At the GGA-PBE level, orthorhombic Si6Ta2Ti [C222] shows an electronic DOS in a window of about ±0.2 eV centered on the Fermi energy of 0.245 states/eV per atom.

At the HSEsol level, trigonal CuS2Sc [P3m1] shows a theoretical bandgap energy of 1.79 eV. Measurements on CuS2Sc (P3m1) find a band gap of 2.05 eV (powder, diffuse reflection spectroscopy).

At the GGA-PBEsol level, Cd6Se5Te [R3] (+2% uniaxial strain along [0001]) shows a theoretical min. direct gap of 0.410 eV.

According to HSE06@PBE, monoclinic GeOP2Si [P2_1] has a theoretical bandgap energy of 1.98 eV.

At the PET-MAD-S 1.6 (machine-learned potential) level, hexagonal C12LiZn [P6/mmm] (remark: without LO-TO splitting) shows a highest-frequency Γ mode without LO–TO splitting of 1223 cm⁻¹.

According to MS2, tetragonal Cu2NiZn [P4/mmm] has a mean atomic volume of 11.4 Å^3/atom. Measurements on it find a volume of 12.01 Å³/atom (diffraction).

At the rev-vdW-DF2 level, cubic HfOs [Pm-3m] ((111) biaxial strain, ε = -1%) shows a theoretical bandgap energy of 0.00 eV.

At the PET-OMAD-S (machine-learned potential) level, monoclinic HfO4W [P2_1] (uniaxial strain ε = +2.4% along [100]) shows a strain energy per atom of 3.610 meV atom⁻¹ and an axial stress under uniaxial loading (tensile positive) of 4.582 GPa.